Computed values

ordered Mg₀.₈Zn₀.₂O (space group I4/m, No. 87), (1 1 0) surface, 9.4 Å film
functional: GGA-PBEsol
mean nearest-neighbour distance: 2.016 angstrom
film thickness (nucleus to nucleus): 8.642 angstrom
minimum atomic pair distance r_min: 1.942 angstrom

epsilon-TiO
functional: GGA-PBEsol
remark: doubtful
density of states N(E) averaged over approximately EF ± 0.2 eV: 0.135 states/eV per atom

hcp Pd (space group P63/mmc), neutral Pd vacancy, 36-atom cell, from the pure elements
functional: MEAM (force field)
E_f: 1.49 eV
lab value: Pd (Fm-3m): vacancy formation energy = 1.85 eV (by positron annihilation)

ordered Sc₀.₅In₀.₅N (space group P4/mmm, No. 123), (1 1 0) surface, 11.4 Å film
functional: GGA-PBE
remark: doubtful: the gap is so narrow that the bands may be crossed or inverted
calculated bandgap: 0.07 eV

CoRh (space group R3̄m, No. 166), (101̄0) surface, 3.8 Å film
functional: GGA-PBEsol
mean nearest-neighbour distance: 2.426 angstrom
film thickness (nucleus to nucleus): 2.747 angstrom
minimum atomic pair distance r_min: 2.337 angstrom

Ti₂ZrN₃ (space group P3̄m1, No. 164), (101̄0) surface, 10.6 Å film
functional: GGA-PBEsol
surface formation energy: 2.90 J m-2

BN, two-dimensional (2D) nanosheet
functional: r²SCAN
CBM depth below vacuum: 0.80 eV

In₄Te₂SeS (space group Pm, No. 6)
functional: MACE-MPA-0+D3(BJ) (machine-learned potential)
volume: 32.3 Å³/atom